Calculated properties

According to HSE06, SrInF6 (strontium indium fluoride) (#225) has a Poisson's ratio (Hill) of 0.343.
At the BLYP level, ordered PbGe0.25Sn0.75 (#215) shows a Poisson's ratio (Hill) of 0.310, a vL (polycrystal) of 2.558 km/s, a polycrystalline shear wave velocity of 1.343 km/s and a ΘD (elastic) of 128.6 K.
According to BEEF-vdW, intermetallic RhIr7 (#225) has a Poisson's ratio (Hill) of 0.234, a vL (polycrystal) of 5.351 km/s, a polycrystalline shear wave velocity of 3.153 km/s and a ΘD (elastic) of 425.7 K.
According to PBEsol, half-Heusler LiCaP (#216) has a Poisson's ratio (Hill) of 0.301, a vL (polycrystal) of 6.030 km/s, a polycrystalline shear wave velocity of 3.215 km/s and a ΘD (elastic) of 381.0 K.
In experiments on LiBr (Fm-3m), the Poisson's ratio is 0.256 (298 K, isotropic value quoted from compiled elastic data), the longitudinal speed of sound is 3.62 km/s (298 K), the transverse speed of sound is 2.072 km/s (NaCl structure, polycrystal, derived from elastic constants and density, VRH average) and the Debye temperature is 248 K (from elastic constants). According to LDA, B1 lithium bromide has a Poisson's ratio (Hill) of 0.231, a vL (polycrystal) of 4.038 km/s, a polycrystalline shear wave velocity of 2.390 km/s and a ΘD (elastic) of 296.9 K.
According to PBEsol, Rb3GaH6 (Fm-3m) has a Poisson's ratio (Hill) of 0.369, a vL (polycrystal) of 3.047 km/s, a polycrystalline shear wave velocity of 1.387 km/s and a ΘD (elastic) of 182.0 K.
According to HISS, Hf3TaC (hafnium tantalum carbide) (#221) has a Poisson's ratio (Hill) of 0.277, a vL (polycrystal) of 4.625 km/s, a polycrystalline shear wave velocity of 2.567 km/s and a ΘD (elastic) of 323.5 K.
At the PBEsol level, Cd6HfO8 (cadmium hafnium oxide) (#225) shows a Poisson's ratio (Hill) of 0.344, a vL (polycrystal) of 4.805 km/s, a polycrystalline shear wave velocity of 2.342 km/s and a ΘD (elastic) of 327.8 K.
According to PBEsol, YCo4Sn (Cmmm) has a Poisson's ratio (Hill) of 0.289, a vL (polycrystal) of 5.115 km/s, a polycrystalline shear wave velocity of 2.788 km/s and a ΘD (elastic) of 377.0 K.
According to PBEsol, MgHf3N4 (magnesium hafnium nitride) (#221) has a Poisson's ratio (Hill) of 0.209, a vL (polycrystal) of 6.651 km/s, a polycrystalline shear wave velocity of 4.034 km/s and a ΘD (elastic) of 594.2 K.
According to LDA, Cs2PdH6 (Fm-3m) has a Poisson's ratio (Hill) of 0.347, a vL (polycrystal) of 2.483 km/s, a polycrystalline shear wave velocity of 1.201 km/s and a ΘD (elastic) of 152.6 K.
According to PBEsol, NaSrSb (sodium strontium antimonide) (#216) has a Poisson's ratio (Hill) of 0.267, a vL (polycrystal) of 3.562 km/s, a polycrystalline shear wave velocity of 2.007 km/s and a ΘD (elastic) of 201.3 K.
According to PBEsol, TaMoAu2 (Cmmm) has a Poisson's ratio (Hill) of 0.345, a vL (polycrystal) of 4.431 km/s, a polycrystalline shear wave velocity of 2.156 km/s and a ΘD (elastic) of 284.1 K.
In experiments on CsI (CsCl type, Pm-3m) at ambient pressure, the longitudinal speed of sound is 2.225 km/s (286 K, Hill average from single-crystal constants, ultrasonic pulse) and the transverse speed of sound is 1.276 km/s (286 K, Hill average from single-crystal constants, ultrasonic pulse). In experiments on CsI (Pm-3m) at ambient pressure, the Debye temperature is 100 K. In experiments on CsI (cubic, Pm-3m) at ambient pressure, the Poisson's ratio is 0.27 (293 K, polycrystalline average calculated from single-crystal elastic data). At the PBEsol level, B2 cesium iodide (under 1 GPa pressure) shows a Poisson's ratio (Hill) of 0.257, a vL (polycrystal) of 2.509 km/s, a polycrystalline shear wave velocity of 1.435 km/s and a ΘD (elastic) of 135.8 K.
At the PBEsol level, intermetallic HfAg2In (#10) shows a Poisson's ratio (Hill) of 0.369, a vL (polycrystal) of 3.470 km/s, a polycrystalline shear wave velocity of 1.580 km/s and a ΘD (elastic) of 197.9 K.
According to PBEsol, Zn4Si (Im-3m) has a Poisson's ratio (Hill) of 0.344.
According to PBEsol, ScHf2N (scandium hafnium nitride) (#65) has a Poisson's ratio (Hill) of 0.310, a vL (polycrystal) of 4.403 km/s, a polycrystalline shear wave velocity of 2.310 km/s and a ΘD (elastic) of 297.5 K.
At the HSE06 level, Ba2ScAuO6 (barium scandium gold oxide) (#225) shows a Poisson's ratio (Hill) of 0.253, a vL (polycrystal) of 6.045 km/s, a polycrystalline shear wave velocity of 3.476 km/s and a ΘD (elastic) of 481.9 K.
When BaF2 (Fm-3m) is measured, the Poisson's ratio is 0.303 (295 K, Hill average of single-crystal elastic constants), the longitudinal speed of sound is 4.35 km/s (fluorite, polycrystal), the transverse speed of sound is 2.28 km/s (fluorite, polycrystal) and the Debye temperature is 283 K (cubic). According to PBEsol, cubic barium fluoride (initially fluorite-type) has a Poisson's ratio (Hill) of 0.318, a vL (polycrystal) of 4.384 km/s, a polycrystalline shear wave velocity of 2.265 km/s and a ΘD (elastic) of 281.9 K.
According to rev-vdW-DF2, intermetallic Hf3Sn (#223) has a Poisson's ratio (Hill) of 0.351, a vL (polycrystal) of 3.634 km/s, a polycrystalline shear wave velocity of 1.740 km/s and a ΘD (elastic) of 209.9 K.
According to PBEsol, intermetallic Ta2AuAl (#35) has a Poisson's ratio (Hill) of 0.392, a vL (polycrystal) of 4.056 km/s, a polycrystalline shear wave velocity of 1.708 km/s and a ΘD (elastic) of 224.7 K.
At the PBEsol level, intermetallic LaYGaSn (#38) shows a Poisson's ratio (Hill) of 0.255, a vL (polycrystal) of 4.251 km/s, a polycrystalline shear wave velocity of 2.438 km/s and a ΘD (elastic) of 268.7 K.
At the PBEsol level, intermetallic LuIr4Au (#216) shows a Poisson's ratio (Hill) of 0.372, a vL (polycrystal) of 4.173 km/s, a polycrystalline shear wave velocity of 1.882 km/s and a ΘD (elastic) of 248.0 K.
At the HSEsol level, Sr2LuFeO6 (strontium lutetium iron oxide) (#225) (remark: not the ground state) shows a Poisson's ratio (Hill) of 0.277, a vL (polycrystal) of 6.508 km/s, a polycrystalline shear wave velocity of 3.616 km/s and a ΘD (elastic) of 520.4 K.